DFT-r2SCAN gives Ti2Sn8O5 (space group P2_1) (remark: without spin-orbit coupling) a calculated VBM–CBM gap of 0.00 eV.

r2SCAN with the coupling to phonons predicts that Li2Ta3S6 (space group P6_3/mcm) has a Sommerfeld constant γ from r2SCAN of 10.34 mJ/(mol K²).

DFT-r2SCAN predicts that V2TcC (space group R-3m) has a magnetization M of 0.00 μB/atom.

r2SCAN, intrinsic part, bands filled at 300 K gives BiHg2Te4 (space group P-3m1) a spin Hall conductivity σSH from the r2SCAN meta-GGA of 219 ħ/e S/cm and an unconventional spin Hall conductivity (r²SCAN, spin polarisation along the spin flow) of 90 ħ/e S/cm.

r2SCAN+rVV10 predicts that Hf3Se4 (space group P6_3/mmc) has a mean atomic volume of 21.3 Å³/atom.

DFT-r2SCAN predicts that olivine-type dicalcium germanate has a lattice thermal conductivity along the a axis at 300 K from the Boltzmann transport equation with r2SCAN of 5.14 W m⁻¹ K⁻¹, a BTE-calculated b-direction phonon thermal conductivity κph at 300 K in r2SCAN of 7.97 W m⁻¹ K⁻¹, a κL along c at 300 K (r2SCAN-BTE) of 8.07 W m⁻¹ K⁻¹, a phonon mean free path at 50% cumulative lattice thermal conductivity at 300 K (BTE, r2SCAN) of 48.4 nm, a directionally averaged lattice thermal conductivity κl at 300 K for a monoisotopic composition (Peierls–Boltzmann equation, r2SCAN) of 7.18 W m⁻¹ K⁻¹ and a r2SCAN BTE 4ph share of heat-carrying phonon scattering at T = 300 K of 3.2 %. Experimentally, Ca2GeO4 (cunyite, Pnma) has a thermal conductivity of 0.03 W/(cm K) (298 K, Cr4+-doped laser crystal).

HSE06 with spin-orbit coupling where it matters, at 300 K gives MgAs2Cl2 (space group R-3m) an electron density-of-states effective mass (HSE06) of 2.37 m₀.

DFT-r2SCAN gives Bi2Nb10O7 (001) (space group I4/mmm) a γ_surf of 0.56 J/m^2.

HSEsol gives BaSn2 (space group P-3m1) a magnetization M of 0.00 μB/atom.

r2SCAN+U predicts that LaMoO3 (space group Pnma) has a highest magnetic moment on any atom of 1.67 Bohr magnetons, a magnetisation μ0M of 0.00 T and a lowest energy among non-FM spin configurations, referenced to FM of -89 meV per magnetic atom.

harmonic phonons (r2SCAN+U, with PBEsol+U's Born charges) predicts that AlV3O6F2 (space group Pmma) has a lowest optical phonon frequency at Γ from r2SCAN+U (negative if imaginary) of 73 cm-1, a r2SCAN+U maximum zone-center phonon frequency without the nonanalytic correction of 883 cm-1, a lowest phonon frequency at cell-doubling wave vectors (r2SCAN+U, negative if imaginary) of 42 cm-1, a frequency of the most unstable phonon mode from r²SCAN+U (negative, or 0 if all modes are stable) of 0 cm-1, a maximum phonon frequency (r2SCAN+U) of 932 cm-1 and an average phonon frequency (r2SCAN+U) of 406 cm-1.

r2SCAN+rVV10 predicts that YbBe2P2 (space group P-3m1) has a crystal density of 5.48 g/cm^3, a formation energy with respect to competing phases of -136 meV per atom and a cohesive energy of the solid of 4.33 eV/atom.

Boltzmann equation in PET-MAD, on a structure that the potential relaxed and DFT didn't gives HgGa2SiAs4 (space group I-4) (temperature: 300, grain: 50) a mean LTC at 300 K (phonon Boltzmann equation, machine-learned force field) of 7.04 W m⁻¹ K⁻¹, a MLIP-BTE lattice thermal conductivity κL in the best-conducting direction at 300 K of 7.68 W m⁻¹ K⁻¹, a lowest directional lattice thermal conductivity at 300 K from the Boltzmann transport equation with a machine-learning interatomic potential of 5.75 W m⁻¹ K⁻¹, a κph anisotropy ratio (max/min, 300 K, MLFF + BTE) of 1.34, an average isotopically pure lattice thermal conductivity at 300 K (BTE, machine-learning potential) of 7.10 W m⁻¹ K⁻¹ and a mean ratio of phonon linewidth to phonon frequency at 300 K from the Boltzmann equation with MLIP force constants of 0.90 %.

Meep, on r2SCAN gives RuB3 (space group P-6m2) a dense L/S contrast of the mask of 99.0 % and a reticle-induced offset in best focus between two pitches of 6.0 nm.

DFT-r2SCAN predicts that MgOsB2 (space group Pnma) has a formation energy per atom of -0.18 eV/atom.

Boltzmann equation in PET-MAD, on a structure that the potential relaxed and DFT didn't gives Ru3IrAs9Te3 (space group R3) (temperature: 300, grain: 50) a mean LTC at 300 K (phonon Boltzmann equation, machine-learned force field) of 10.57 W m⁻¹ K⁻¹, a MLIP-BTE lattice thermal conductivity κL in the best-conducting direction at 300 K of 11.08 W m⁻¹ K⁻¹, a lowest directional lattice thermal conductivity at 300 K from the Boltzmann transport equation with a machine-learning interatomic potential of 10.31 W m⁻¹ K⁻¹, a κph anisotropy ratio (max/min, 300 K, MLFF + BTE) of 1.07, an average isotopically pure lattice thermal conductivity at 300 K (BTE, machine-learning potential) of 10.75 W m⁻¹ K⁻¹ and a mean ratio of phonon linewidth to phonon frequency at 300 K from the Boltzmann equation with MLIP force constants of 0.30 %.

Boltzmann equation in r2SCAN gives trimagnesium dibismuthide (space group I-42d) (temperature: 300) a BTE-calculated mean phonon thermal conductivity κph at 300 K using the r²SCAN functional of 2.06 W m⁻¹ K⁻¹, a minimum over directions of the lattice thermal conductivity κl at 300 K from r2SCAN Boltzmann transport of 1.79 W m⁻¹ K⁻¹, an anisotropy factor κ_lat(max)/κ_lat(min) at T = 300 K from the BTE with the r2SCAN meta-GGA of 1.22, an average relative linewidth ⟨Γ/ω⟩ at 300 K from the r2SCAN phonon Boltzmann equation of 1.86 % and a relative coherence contribution to the lattice thermal conductivity at 300 K (BTE, r2SCAN) of 6.03 %. Measurements on Mg3Bi2 (P-3m1) find a thermal conductivity of 2.36 W/(m K) (in the basal plane, 300 K, less the electrons' part, PPMS thermal transport).

DFT-HSE06 predicts that LiZr2Rh2CuSn2 (space group R3m) has a calculated minimum direct band gap of 0.86 eV.

DFT-r2SCAN gives MgZr2N3 (space group P-3m1) (spin-orbit: if heavy) a line resistivity at 8 nm linewidth and 300 K (square cross-section, r2SCAN with any spin-orbit coupling correction) of 62.1 μΩ-cm.

DFT-r2SCAN predicts that Zr6Ti2Re (space group R-3) has a magnetization M of 0.00 μB/atom.

DFT-r2SCAN predicts that Sc4BeB3O2 (space group P-6m2) has a magnetization M of 0.00 μB/atom.

DFT-HSE06 predicts that AcBiO4 (space group Cmc2_1) has a calculated minimum direct band gap of 2.31 eV, a crystal density of 8.96 g/cm^3 and a formation energy with respect to competing phases of 21 meV per atom.

Boltzmann equation in r2SCAN+U, with Mn's mass set to 207 predicts that Cd2NiMnO4 (space group P2/c) (temperature: 300, mass of: Mn, mass: 207.0) (remark: without scattering by spins) has a r2SCAN+U Boltzmann-transport lattice thermal conductivity κ_lat at 300 K, averaged over x, y and z, with the mass of one element artificially changed of 4.70 W m⁻¹ K⁻¹, a κL along the highest-κL direction with one element's mass modified (BTE, r²SCAN+U, 300 K) of 5.03 W m⁻¹ K⁻¹, a lattice thermal conductivity along the least conductive direction at 300 K (BTE, r2SCAN+U, atomic mass of one element modified) of 4.38 W m⁻¹ K⁻¹, a κL,max/κL,min at 300 K with the mass of one element modified (r²SCAN+U, BTE) of 1.15, a directionally averaged lattice thermal conductivity of the isotopically pure crystal at 300 K from the Boltzmann transport equation using r²SCAN+U, with an altered atomic mass for one element of 4.72 W m⁻¹ K⁻¹ and a κL along a at 300 K (r2SCAN+U BTE, one element's mass changed) of 4.56 W m⁻¹ K⁻¹.

r2SCAN+U gives LaVO4 (space group P21/c) (temperature: 600) a c-axis lattice thermal conductivity at 600 K from the Boltzmann transport equation with r2SCAN+U of 1.62 W m⁻¹ K⁻¹.